[r²SCAN+rVV10] BiAs (bismuth arsenide) (space group R3, no. 146): formation energy per atom = 0.04 eV per atom
[r²SCAN+U+rVV10] Cu2B2O5 (space group P-1): formation energy per atom = -1.78 eV per atom
[r²SCAN] Na2BaAl4Si4 (sodium barium aluminum silicide) (space group I4/mmm, no. 139): formation energy per atom = -0.24 eV per atom
[r²SCAN+rVV10] Pb2Zr6N5 (space group R-3m): formation energy per atom = -1.57 eV per atom
[r²SCAN] RuSn4Te2 (ruthenium tin telluride) (space group P-3m1, no. 164): formation energy per atom = -0.07 eV per atom
[r²SCAN] Ni4Pt4Cu3In4Sn4 (space group Amm2, no. 38): formation energy per atom = -0.30 eV per atom
[r²SCAN] Sr5GdMg6O11N (space group P-1, no. 2): formation energy per atom = -2.75 eV per atom
[r²SCAN] Ti6NiCd2 intermetallic (space group I4/mmm, no. 139): formation energy per atom = -0.10 eV per atom
[r²SCAN] CuGa2Al2Sb3Te2 (space group I-4m2, no. 119): formation energy per atom = -0.31 eV per atom
[HSEsol] PbCu15Cd8GaSi7Te32 (space group P1, no. 1): formation energy per atom = -0.26 eV per atom
[r²SCAN] Zr8O2N3 (space group C2/m, no. 12): formation energy per atom = -1.80 eV per atom
[r²SCAN] Ho3Tl4 intermetallic (space group R-3, no. 148): formation energy per atom = -0.40 eV per atom
[r²SCAN] CsCl-type TiCo: formation energy per atom = -0.41 eV per atom [experiment: formation enthalpy = -82.6 kJ/mol (298 K, direct synthesis calorimetry)]
[r²SCAN+U+rVV10] NaGdTi16Ge14O48 (space group P1, no. 1): formation energy per atom = -2.54 eV per atom
[r²SCAN] Cd4Te3Se (space group P6_3mc, no. 186): formation energy per atom = -0.61 eV per atom
[r²SCANh] BeZrN2 (beryllium zirconium nitride) (space group P3m1, no. 156): formation energy per atom = -1.39 eV per atom
[r²SCAN] Y3Pt8Al19 intermetallic (space group P6_3/mmc, no. 194): formation energy per atom = -1.00 eV per atom
[r²SCAN+U] Ti3Sn9O16 (titanium tin oxide) (space group C222, no. 21): formation energy per atom = -2.08 eV per atom
[r²SCAN] Y5ZrGe3Se3 (space group Cm, no. 8): formation energy per atom = -1.55 eV per atom
[r²SCAN] MgSe2 (magnesium selenide) (space group Pnnm, no. 58): formation energy per atom = -0.95 eV per atom
[r²SCAN] ScHfN2 (scandium hafnium nitride) (space group I4_1/amd, no. 141): formation energy per atom = -2.12 eV per atom
[r²SCAN+rVV10] Pr2Br5 (praseodymium bromide) (space group P2_1/m, no. 11): formation energy per atom = -2.11 eV per atom
[r²SCAN] Co5Au2Al6 intermetallic (space group I4/mmm, no. 139): formation energy per atom = -0.47 eV per atom
[r²SCAN] K2Si2O5 (space group Cmme): formation energy per atom = -2.71 eV per atom [experiment: K2Si2O5 (monoclinic, Cc): formation enthalpy = -2.889 eV/atom (298 K)]